DFT results

Within MACE-MPA-0 (machine-learned potential), MnNaSb (P4/nmm, no. 129) (ε_[100] = -1.5%, uniaxial) is found to have a highest zone-center phonon frequency of the computed cell of 182.9 cm⁻¹, a ΔE vs. the undeformed cell of 0.697 meV per atom and a uniaxial tensile stress (negative in compression) of -0.560 GPa.
Within DFT-HSE06, Ti3Si4C7 (R3m) is found to have a calculated smallest direct gap of 1.978 eV, a hole effective mass (harmonic mean over directions) of 0.724 mₑ, a polycrystalline shear modulus in the Voigt-Reuss-Hill approximation of 80.71 GPa, a polycrystalline Young's modulus (Hill) of 213.8 GPa, a C11 of 388.6 GPa and a C12 of 117.1 GPa.
VScO4 (Cmcm, no. 63) was studied in vdW-DF3-opt1, where its calculated smallest direct gap equals 3.017 eV. In experiments on VScO4 (I41/amd), the optical gap is 3.49 eV (77 K, lowest band of the luminescence excitation spectrum).
Fr2Mn2BrCl5 (Amm2) (+1.6% uniaxial strain along [100]) was studied in MVS (remark: not the ground state), where its net magnetic moment μ equals 1.00 μ_B/atom.
Ga3PtY3Si2 (P-62m, no. 189) was studied in DFT-r2SCAN, where its formation energy from the elements equals -0.88 eV per atom.
NbPt2S2Se4 (P3m1) was studied in r²SCAN+rVV10, where its D_calc equals 7.543 g/cm³, its mean nearest-neighbor separation equals 2.491 Å, its cell parameter a equals 3.599 Å, its c lattice constant equals 16.94 Å and its mean distance between the niobium site and the 6 closest atoms equals 2.574 Å.
PtZrVS6 (P3m1, no. 156) was studied in r²SCAN+D3(BJ) (remark: doubtful: the result may have an error that comes from the set-up or the analysis), where its lowest Γ-point phonon frequency excluding acoustic modes (imaginary reported as negative) equals -174.9 cm⁻¹.
Within DFT-HSE06, GaAgSe2O8 (C2/m, no. 12) (biaxially strained by -1% in the (001) plane) is found to have a calculated E_gap of 3.29 eV.